Calculations on Mg2Si2PSbAs2 in C2 (+3% biaxial strain parallel to (001), zero out-of-plane strain) with DFT-PBEsol yield a computed E_g^dir of 0.820 eV. Calculations on PdTeO4 in C2/c with DFT-PBEsol (remark: doubtful) yield an ε(0) of 11.8. With DFT-HSE06, we obtain for BaHOBr in P6_3mc a mass per unit volume of 4.058 g/cc, a mean nearest-neighbour (NN) spacing of 1.931 Å, an a-axis lattice constant of 4.483 Å, a unit-cell edge length c of 11.01 Å and an average nearest-neighbor distance at the 3-coordinate Ba site of 2.668 Å. With r2SCAN+rVV10, we obtain for NbF4 in I4/mmm a lowest zone-center optical phonon frequency (negative if imaginary) of 80.61 cm^-1. Calculations on GaCuNiRu in F-43m with DFT-PBEsol yield a mean atomic volume of 12.2 Å³/atom. With DFT-PBEsol, we obtain for monoclinic BiBaO3 in C2/m (remark: without LO-TO splitting) a highest-frequency Γ mode without LO–TO splitting of 480 cm^-1. In the lab, it shows a highest zone-centre phonon of 565 cm⁻¹ (breathing-distorted perovskite, Raman scattering). With DFT-HSE06, we obtain for CuK4CsO2S in P4/mmm (same cell size and shape as RbK4CuO2S) a mean nearest-neighbour (NN) spacing of 2.462 Å and an average nearest-neighbor distance at the 2-coordinate Cs site of 2.762 Å. Calculations on MoB2 in Pmmn with WC yield a near-Fermi-level density of states (DOS, window half-width ≈ 0.2 eV) of 0.199 states/eV per atom. Calculations on ZnBeGe2As4 in I-4 with DFT-HSE06 yield a lowest zone-center optical phonon frequency (negative if imaginary) of 90.58 cm^-1. With DFT-PBEsol, we obtain for AlCdSiN3 in P2_1 ((100) biaxial strain, ε = +3%) a computed E_g^dir of 2.514 eV. With DFT-r2SCAN, we obtain for Au6LiAg in Cmmm (+1.5% uniaxial strain along [010]) a first-shell Ag bond distance (max.) of 2.918 Å and a mean ε_trans of -0.653 %. Calculations on TaNbMo2 in Pm with OFR2 yield a computed energy gap of 0.00 eV. With r2SCAN+D3(BJ), we obtain for orthorhombic CuGeO3 in Pmma (+0.5% biaxial strain in the (001) plane) (remark: not the ground state) a lowest zone-center optical phonon frequency (negative if imaginary) of 53.24 cm^-1. With DFT-HSE06, we obtain for K2Cu2SeS in C2/m a mean interatomic distance between selenium and its 3 nearest neighbouring atoms of 2.437 Å and a mean interatomic distance between sulfur and its 3 nearest neighbouring atoms of 2.303 Å. With DFT-r2SCAN, we obtain for SnCoMn2 in F-43m ((111) biaxial strain, ε = -2%) (remark: without LO-TO splitting) a highest-frequency Γ mode without LO–TO splitting of 262 cm^-1. With DFT-r2SCAN, we obtain for AgB in R-3m a near-Fermi-level density of states (DOS, window half-width ≈ 0.2 eV) of 0.250 states/eV per atom, a Drude plasma energy ħω_p averaged over directions of 7.283 eV, an unscreened plasma energy in the basal plane of 7.761 eV, a Drude ħω_p (c-axis component) of 6.218 eV, a (ρλ)_avg over directions of 9.541 10⁻¹⁶ Ω m² and a ρ_0λ within the basal plane of 7.871 10⁻¹⁶ Ω m². With DFT-PBEsol, we obtain for Sc2ZnC in P63/mmc a mean atomic volume of 16.8 Å³/atom. Calculations on InB3N4 in P-43m (+2% biaxial strain in the (111) plane) with DFT-r2SCAN yield a strain energy per atom of 9.948 meV atom⁻¹ and an avg. in-plane stress (+ = tension) of 10.06 GPa. Calculations on ZnMgSe2 in R3m ((0001) biaxial strain, ε = +1.5%) with DFT-PBEsol yield a lowest zone-center optical phonon frequency (negative if imaginary) of 51.79 cm^-1, an average lattice thermal conductivity at 300 K of 10.32 W/m-K, a κ_L (⊥ c, 300 K) of 10.90 W/m-K, a κ_ph ∥ c at 300 K of 9.173 W/m-K and an average lattice thermal conductivity of the isotopically pure crystal at 300 K of 10.82 W/m-K. Calculations on Pd2In3 in P-3m1 (-1.6% biaxial strain in the (0001) plane) with SCAN yield a near-Fermi-level density of states (DOS, window half-width ≈ 0.2 eV) of 0.253 states/eV per atom. With PET-OMat-S (machine-learned potential), we obtain for RuNi2Nb2Ti in I4/mmm a Hill shear modulus of 57.02 GPa, a polycrystalline Young's modulus (Hill) of 155.2 GPa, a maximum zone-centre vibrational frequency of the computational cell of 319.5 cm^-1, a ν (Hill average) of 0.361, a longitudinal wave speed c_L in a polycrystal of 5.530 km s⁻¹ and an isotropic aggregate V_S of 2.581 km s⁻¹. Calculations on Mg2LaTaSe6 in R-3 with DFT-PBEsol yield an enthalpy of formation of -1.11 eV per atom. With DFT-r2SCAN, we obtain for zinc-blende InP ((110) biaxial strain, ε = -2%) a strain energy per atom of 8.750 meV atom⁻¹ and an avg. in-plane stress (+ = tension) of -2.748 GPa. Calculations on C in Fd-3m (+1.2% [111] uniaxial strain) with PET-OMat-S (machine-learned potential) yield a mean atomic volume of 5.8 Å³/atom. Measurements on unstrained C (Fd-3m) find a volume of 5.67 Å³/atom (313 K, diffraction).